Simulation summary

## PdPt5Ge3 (Amm2), P = 4 GPa
GGA-PBEsol results
average volume per atom: 14.9 Å³ per atom

## A-type Lu2O3 (P-3m1)
MACE-MPA-0 (machine-learned potential) results
average volume per atom: 12.7 Å³ per atom
expt.: Lu2O3 (I213): volume 13.94 Å³/atom (diffraction)

## Heusler TiNi2Al
r²SCAN results
single-crystal elastic constant C44: 106.4 GPa
VRH Poisson's ratio: 0.321
aggregate compressional wave velocity VP: 6.612 km/s
transverse wave speed cT in a polycrystalline solid: 3.396 km/s
Debye temperature ΘD from the average sound velocity: 488.1 K
expt.: Debye temperature 411 K (calorimetric, low-temperature specific heat)

## Pb3Zr2TiO9 (Cm), +2.25% axial strain in the [001] direction
HSEsol results
calculated band gap: 3.99 eV

## ordered AlSe0.5S0.5, freestanding sheet
DFT-LDA results
⟨dNN⟩: 2.366 angstrom
out-of-plane distance between the outermost atoms: 4.805 angstrom
a-axis lattice constant: 3.608 angstrom
⟨dNN⟩ (Al site, 4-fold coordination): 2.416 angstrom

## wurtzite Si0.5Ge0.5
PBE0 results
calculated band gap: 1.74 eV
expt.: Si0.5Ge0.5 (alloy, amorphous): optical gap 1.43 eV (film, hydrogenated a-Si,Ge:H, about 50 at.% Ge, magnetron sputtered, Tauc plot)

## Ta2Nb3N5 (C2/m), at 8 GPa
GGA-PBEsol results
near-Fermi-level density of states (DOS, window half-width ≈ 0.2 eV): 0.368 states/eV per atom

## SnTe, freestanding sheet
DFT-LDA results
average in-plane Young's modulus of the sheet: 54.70 N/m